First-principles data

formula	symmetry	experimental value	theory	result
B2IrOsY	C2/c	-	r2SCAN	magnetic moment per atom 0.00 Bohr magnetons per atom
dibasic lead sulfate (Pb3O2(SO4))	P21/m	volume 16.23 Å³/atom (diffraction)	r2SCAN+rVV10	V/N 16.0 Å³ per atom